GGA-PBEsol run on (110)-oriented zinc-blende copper monochloride surface, 13.1-Å-thick slab (remark: doubtful: the cells may differ in a second way, such as a distortion that only some of them made, so their differences needn't come from the stated change) finished: calculated band gap = 1.12 eV; vs observed: bulk CuCl (F-43m): band gap 3.4 eV (0 K)
rev-vdW-DF2 run on MoSeTe (#186), atomically thin sheet, 3-layer finished: calculated band gap = 0.21 eV
DFT-LDA run on In2Al3As5 (C2) finished: calculated band gap = 1.07 eV
r2SCAN meta-GGA run on (0001)-oriented tin(IV) oxide surface (#154), 10.4-Å-thick slab finished: calculated band gap = 2.34 eV; vs observed: bulk SnO2 (rutile, P42/mnm): band gap 3.7 eV
SCAN run on (11-20)-oriented Cd2HgS2Te surface (#156), 4.3-Å-thick slab finished: calculated band gap = 1.96 eV
GGA-PBE run on ordered InSe0.5S0.5 (#160), atomically thin sheet, 3-layer finished: calculated band gap = 0.87 eV
HSE06 hybrid DFT run on ordered In0.125Ga0.625Al0.25P0.75Sb0.25 (#42) finished: calculated band gap = 1.41 eV
HSEsol run on WMo2S3Se3 (#8), atomically thin sheet, 2-layer finished: calculated band gap = 1.41 eV
r2SCAN meta-GGA run on ordered Mg0.25Zn0.75O (#160) finished: calculated band gap = 1.56 eV; vs observed: Mg0.25Zn0.75O (alloy, P63mc): band gap 3.83 eV (film, optical absorption)
GGA-PBE run on (11-20)-oriented wurtzite silver monobromide surface, 8.7-Å-thick slab finished: calculated band gap = 1.71 eV; vs observed: bulk AgBr (Fm-3m): band gap 2.81 eV
PBE0@PBE run on (0001)-oriented α-gallium sesquioxide surface, 4.5-Å-thick slab finished: calculated band gap = 4.88 eV; vs observed: bulk Ga2O3 (α, corundum, R-3c): band gap 5.1 eV
HSE03 run on (10-11)-oriented trigonal tellurium surface (#152), 12.6-Å-thick slab (remark: doubtful: the step to a band edge, which was taken from another method's bands, may not hold here) finished: calculated band gap = 0.00 eV; vs observed: bulk Te (trigonal, P3121): band gap 0.32 eV (quoted from earlier literature)
HSE06@PBE run on ordered Hf0.5Zr0.5O2 (#7) finished: calculated band gap = 5.91 eV
HSE06@PBE run on ordered CsK0.5Rb0.5S3 (#8) finished: calculated band gap = 2.47 eV
mBJ run on ordered Ge0.5Si0.5O2 (#5) finished: calculated band gap = 6.40 eV
GGA-PBEsol run on NbTiO4 (#65) finished: calculated band gap = 0.00 eV